DFT results

## MgCdCl4 (C2/m, #12)
PBE+D3(BJ) results
mean atomic volume: 23.5 Å³ per atom

## CoAgSi2 (Pmc21, #26)
DFT-PBEsol results
mean atomic volume: 13.7 Å³ per atom

## IrPt4 (I4/m)
DFT-PBE results
mean atomic volume: 15.4 Å³ per atom

## MgGeTe3 (Pm, #6)
PET-OMAD-S (machine-learned potential) results
mean atomic volume: 28.9 Å³ per atom

## Mo2S3Se (P21/m)
r2SCAN+D3(BJ) results
mean atomic volume: 18.6 Å³ per atom

## ilmenite TiFeO3 (R-3)
MACE-MPA-0 (machine-learned potential) results
mean atomic volume: 11.1 Å³ per atom
lab value: volume 10.53 Å³/atom (diffraction)

## FePt (R-3m, #166)
PET-OMat-S (machine-learned potential) results
mean atomic volume: 13.4 Å³ per atom
lab value: FePt (P4/mmm): volume 13.70 Å³/atom (diffraction)

## Ta3Mo3N4 (P4mm, #99)
SevenNet-l3i5 (machine-learned potential) results
mean atomic volume: 11.8 Å³ per atom

## CuAg3Br4 (P-43m, #215)
PET-MAD-S 1.6 (machine-learned potential) results
mean atomic volume: 28.2 Å³ per atom

## CdHg3I5Br3 (Pmm2, #25)
PBE+D3(BJ) results
mean atomic volume: 37.6 Å³ per atom

## Pd4GeSi3 (Pm, #6)
PET-MAD-S 1.6 (machine-learned potential) results
mean atomic volume: 15.1 Å³ per atom

## alpha-LiAlO2 (R-3m)
vdW-DF-cx results
mean atomic volume: 8.3 Å³ per atom
lab value: LiAlO2 (P41212): volume 10.52 Å³/atom (diffraction)